Computed values

r2SCAN run on hcp Y (space group P6₃/mmc) (remark: without LO-TO splitting) finished: highest Γ-point phonon frequency = 159 cm^-1
LDA run on BN (space group Fmm2), +1.2% uniaxial strain along [100] (remark: without LO-TO splitting) finished: highest Γ-point phonon frequency = 1377 cm^-1; vs experiment: unstrained BN (hexagonal, P63/mmc): highest zone-centre phonon = 1370 cm⁻¹ (Lorentz oscillator parameters from literature infrared data)
PET-OMat-S (machine-learned potential) run on Ga₂Al₃NAs₄ (space group I4̄m2) (remark: without LO-TO splitting) finished: highest Γ-point phonon frequency = 464 cm^-1
CHGNet 0.3.0 (machine-learned potential) run on ordered CdSe₀.₅Te₀.₅ (space group R3m) (remark: without LO-TO splitting) finished: highest Γ-point phonon frequency = 127 cm^-1
PET-OMAD-S (machine-learned potential) run on NbP (space group P6̄m2), -2.25% biaxial strain in the (10-10) plane (remark: without LO-TO splitting) finished: highest Γ-point phonon frequency = 381 cm^-1; vs experiment: unstrained NbP (I41md): highest zone-centre phonon = 391 cm⁻¹ (single crystal, Raman at room temperature)
PBEsol run on 2H-GeC, at 4.5 GPa (remark: without LO-TO splitting) finished: highest Γ-point phonon frequency = 776 cm^-1
PBEsol run on NiGeC (space group F4̄3m), on the lattice of NiSiC (remark: without LO-TO splitting) finished: highest Γ-point phonon frequency = 334 cm^-1
PBEsol run on B3P2N (space group Cmc21) (remark: without LO-TO splitting) finished: highest Γ-point phonon frequency = 938 cm^-1